First-principles data

With PET-OMat-S (machine-learned potential), we obtain for cubic Sr3SnSe (Pm-3m, #221) a bulk modulus of 26 GPa.
With mTASK, we obtain for trigonal MgCu2F6 (P-31m, #162) a density of states N(E) averaged over approximately E_F ± 0.2 eV of 1.074 states/eV per atom, a spin polarization near E_F of -100 % and a largest single-site spin moment (m_max) of 0.778 μ_B.
With PBEsol, we obtain for orthorhombic Fe2Co3Ga (Cmmm, #65) a total magnetic moment per atom of 1.61 μB per atom.
Calculations on SrHg2Ga2 (P4/nmm) with r2SCAN yield a mean atomic volume of 23.8 Å³/atom.
Calculations on trigonal SnGeSi10 (P3m1, #156) with r2SCAN yield a bulk modulus of 87 GPa.
With WC, we obtain for Ru7Co (Fm-3m) (+1.6% biaxial strain in the (001) plane, other dimensions held) a calculated energy gap of 0.00 eV.
Calculations on orthorhombic Fe4Co2PtNi3 (Amm2, #38) with PBEsol yield a total magnetic moment per atom of 1.57 μB per atom.
With PET-MAD-S 1.6+D3(BJ) (machine-learned potential), we obtain for rock salt potassium bromide (ε_[111] = -3%, uniaxial) a mean atomic volume of 34.7 Å³/atom. In experiments on unstrained KBr (Fm-3m), the volume is 35.69 Å³/atom (diffraction).
With BEEF-vdW, we obtain for tetragonal HgCu5 (P4/mmm, #123) a mean atomic volume of 14.1 Å³/atom.
Calculations on trigonal Rb3ClBr2 (P-3m1, #164) (cell parameters taken from Cs3ClBr2) with HSE06 yield a calculated min. direct gap of 5.079 eV, a Hill shear modulus of 4.52 GPa, a VRH-averaged elastic modulus E of 10.58 GPa, a c11 of 11.59 GPa, a c12 of 2.53 GPa and a c13 of 1.96 GPa.
With HSE06, we obtain for tetragonal TiRhPtZn (I-4m2, #119) (remark: doubtful: it includes the strain energy of another functional's geometry) an E_form of -0.93 eV atom⁻¹.
Calculations on Pd2Ni2GeTi (P4mm) with PBEsol yield a density of states N(E) averaged over approximately E_F ± 0.2 eV of 0.390 states/eV per atom.